Q: What does SevenNet-0 (machine-learned potential) give for K3NaSe2 (P-4m2)?
A: The V/N is 36.0 Å3/atom.

Q: What does PBE0 give for Ti3GeO8 (C222)?
A: The calculated E_g is 4.69 eV.

Task: estimate the TASK result for PbSi5C6 (P-4m2).
Answer: calculated lowest direct bandgap 1.503 eV

Task: estimate the rVV10 result for Na2PtI6 (R-3).
Answer: elastic stiffness coefficient c13 13.41 GPa, elastic stiffness coefficient c33 25.10 GPa, elastic stiffness coefficient c44 10.16 GPa and ν_H 0.308

Q: What does MS0 give for MgCdZnS3 (Cm)?
A: The calculated E_g is 2.66 eV.

Q: What does HSE give for In3BN2P2 (P3m1)?
A: The V/N is 16.9 Å3/atom.

Q: What does r²SCAN give for MgHg3SSe2Te (Cm)?
A: The unit cell dimension a is 8.722 Å, the b-axis lattice constant is 8.707 Å, the cell length c is 7.515 Å, the crystallographic density D_x is 6.713 g/cc, the mean NN distance is 2.576 Å and the angle β between the conventional lattice vectors a and c is 125.1 °.

Q: What does AM05 give for ordered Cu2ZrSe2.5S0.5 (Cm) (remark: doubtful: it includes the strain energy of another functional's geometry)?
A: The formation energy is -0.75 eV/atom.

Q: What does r²SCAN give for MnHgSe2 (R-3m)?
A: The formation energy is -0.51 eV/atom.

Q: What does r2SCAN+D3(BJ) give for ε-InSe (P-6m2) (+2.25% shear strain between [1-100] and [0001])?
A: The softest optical mode frequency at q = 0 (negative if unstable) is 16.71 cm^-1.

Q: What does vdW-DF3-opt1 give for LaIrH6 (R-3m) (-2.4% isotropic strain within the (11-20) plane)?
A: The calculated lowest direct bandgap is 2.624 eV.

Task: estimate the HSE result for ZrTiPd (P4/mmm).
Answer: softest optical mode frequency at q = 0 (negative if unstable) 80.45 cm^-1

As measured, unstrained BN (zinc blende (cubic), F-43m) has a highest zone-centre phonon of 1056 cm⁻¹ (Raman scattering).
Task: estimate the r²SCAN result for BN (F-43m) (under uniaxial strain of -1% in the [001] direction) (remark: without LO-TO splitting).
Answer: ω_max(Γ) 1057 cm^-1

Task: estimate the AM05 result for SrCaAgAs (F-43m) (remark: without LO-TO splitting).
Answer: ω_max(Γ) 157 cm^-1

Task: estimate the HSEsol result for VRh (Cmcm).
Answer: average DOS within approximately ±0.4 eV of the Fermi level 0.427 states/eV per atom

Task: estimate the GGA-PBEsol result for HfTaSi2CGe3 (Cm) (remark: without LO-TO splitting).
Answer: ω_max(Γ) 814 cm^-1

Q: What does GGA-PBEsol give for ordered Ba0.5Sr0.5Nb2O6 (P2/m)?
A: The V/N is 13.4 Å3/atom.

Task: estimate the PET-OMat-S (machine-learned potential) result for alpha-CdP2 (+2.4% isotropic strain within the (001) plane).
Answer: softest optical mode frequency at q = 0 (negative if unstable) 52.98 cm^-1

Q: What does HSE give for VTaO5 (C2/c)?
A: The crystallographic density D_x is 5.011 g/cc, the mean NN distance is 1.760 Å, the unit cell dimension a is 7.625 Å, the b-axis lattice constant is 8.157 Å, the cell length c is 7.489 Å and the angle β between the conventional lattice vectors a and c is 117.4 °.

Q: What does r2SCAN+rVV10 give for SnIn2S2Te2 (R3m)?
A: The formation energy is -0.49 eV/atom.

Q: What does rev-vdW-DF2 give for Rb3ClBr2 (Immm)?
A: The calculated E_g is 4.18 eV.

Task: estimate the r²SCAN result for TaV5Rh2 (P-4m2).
Answer: V/N 14.0 Å3/atom

Q: What does HSE give for Al5NAs2PSb (Cm)?
A: The calculated E_g is 0.00 eV.

Experiment gives unstrained GeO2 (hexagonal, quartz type, P3121) a band gap of 6.6 eV.
Q: What does HSE12s give for alpha-quartz GeO2 ([1-100] axis strained by +1.6%, remaining dimensions unchanged)?
A: The calculated lowest direct bandgap is 5.927 eV.

Q: What does rigid-ion Morse (force field) give for Mg2ZrO4 (Pbam)?
A: The V/N is 11.6 Å3/atom.

Task: estimate the MACE-MPA-0 (machine-learned potential) result for ordered BeHg0.5Zn0.5Se2 (Cm) (+3.6% shear, axes [100] and [010]).
Answer: energy difference ΔE with respect to the unstrained lattice 2.038 meV atom⁻¹ and shear stress 0.824 GPa

Task: estimate the GGA-PBEsol result for Rb2Ca2SbBi (P4mm).
Answer: elastic stiffness coefficient c33 29.06 GPa, elastic stiffness coefficient c44 6.42 GPa, ν_H 0.280, longitudinal sound speed in the polycrystalline material 2.796 km/s, polycrystalline transverse sound velocity 1.546 km/s and Debye temperature (elastic) 149.2 K

Task: estimate the HSE result for NbVN (P4/nmm).
Answer: B_0 297 GPa

Q: What does GGA-PBEsol give for Ti3MoN2 (Imma)?
A: The average DOS within approximately ±0.4 eV of the Fermi level is 0.646 states/eV per atom.

Q: What does rVV10 give for PtSSe (C2/m)?
A: The calculated E_g is 0.44 eV.

Q: What does r2SCAN+D3(BJ) give for hexagonal GaTe (P63/mmc) (+1.2% uniaxial strain along [1-100])?
A: The energy difference ΔE with respect to the unstrained lattice is 1.002 meV atom⁻¹ and the stress along the uniaxial loading direction (positive for tension) is 0.877 GPa.

Q: What does r²SCAN give for TiAgCu (I4mm) (on the lattice of ZrAgCu) (remark: without LO-TO splitting)?
A: The ω_max(Γ) is 196 cm^-1.